First-principles data

compound & space group & system & theory & remark & formation energy per atom [eV atom⁻¹] & lab value \\
\hline
hexagonal Co1 Ni1 S1 Se1 & P-6m2 & 2:2 superlattice & MACE-MPA-0 (machine-learned potential) & - & -0.22 & - \\
trigonal As1 C2 P1 V4 & P-3m1 & 2:2 superlattice & DFT-r2SCAN & - & -0.73 & - \\
Bi1 Sb1 Se1 Te2 & - & nanosheet & MACE-MPA-0+D3(BJ) (machine-learned potential) & - & -0.18 & - \\
orthorhombic Cu1 Ir1 Mo1 Ni1 & Pmmm & - & DFT-PBE & - & 0.10 & - \\
hexagonal Mo1 Re6 W1 & P-6m2 & 2:2 superlattice & DFT-PBEsol & - & 0.13 & - \\
Ni2SeS & P-3m1 & 2 + 2 superlattice & PET-OMat-S (machine-learned potential) & - & -0.24 & - \\
monoclinic Cd1 Pb3 Se4 & C2/m & - & DFT-PBEsol & - & -0.51 & - \\
HfZrNb2N4 & Pmm2 & 1 + 1 superlattice & DFT-PBE & - & -1.39 & - \\
SnPbSSe & P3m1 & 4 + 4 superlattice & vdW-DF-cx & doubtful: it includes the strain energy of another functional's geometry & -0.55 & - \\
monoclinic Cd1 Hg2 Se6 Zn3 & Cm & - & PBE+D3(BJ) & doubtful: it includes the strain energy of another functional's geometry & -0.46 & - \\
trigonal As1 Ga2 In1 Sb2 & P3m1 & - & DFT-PBEsol & - & -0.14 & - \\
orthorhombic N1 Ti1 Zr1 & Pmn21 & - & vdW-DF-cx & - & -1.55 & - \\
trigonal Ga1 In1 P1 Sb1 & P3m1 & - & DFT-PBE & - & -0.16 & - \\
orthorhombic C1 N1 Nb1 Ta1 & Pmm2 & 2:2 superlattice & DFT-r2SCAN & - & -0.84 & - \\
monoclinic Al1 Ga2 In1 Sb4 & Pc & 2:2 superlattice & DFT-PBEsol & - & -0.09 & - \\
tetragonal Cu2 Ge1 Li4 Sb1 & P-4m2 & 2:2 superlattice & DFT-PBE & - & -0.38 & - \\
orthorhombic platinum monosilicide & Pnma & - & DFT-PBE & doubtful: it includes the strain energy of another functional's geometry & -0.62 & formation enthalpy = -120 kJ/mol (298.15 K) \\
tetragonal F8 Mg1 Sr2 Zn1 & P4/mmm & 2:2 superlattice & DFT-PBEsol & - & -3.27 & - \\
monoclinic C2 Hf3 N2 Zr1 & Pm & - & DFT-PBE & doubtful: it includes the strain energy of another functional's geometry & -1.39 & - \\
TaAs2 & I4/mmm & - & DFT-PBE & - & -0.23 & - \\
hexagonal Cu3 Sn1 & P63/mmc & - & DFT-PBE & - & 0.00 & Cu3 Sn1 (ε): formation enthalpy = -31 kJ/mol, or -0.081 eV/atom (298 K) \\
orthorhombic Nb1 Re1 W1 & Cmmm & 1:1 superlattice & DFT-r2SCAN & - & -0.10 & - \\
tetragonal Hf2 O8 Si1 Sn1 & I-4m2 & - & DFT-r2SCAN & - & -3.04 & - \\
orthorhombic Cd2 Hg2 S3 Se1 & Pmm2 & 2:2 superlattice & DFT-r2SCAN & doubtful: it includes the strain energy of another functional's geometry & -0.48 & - \\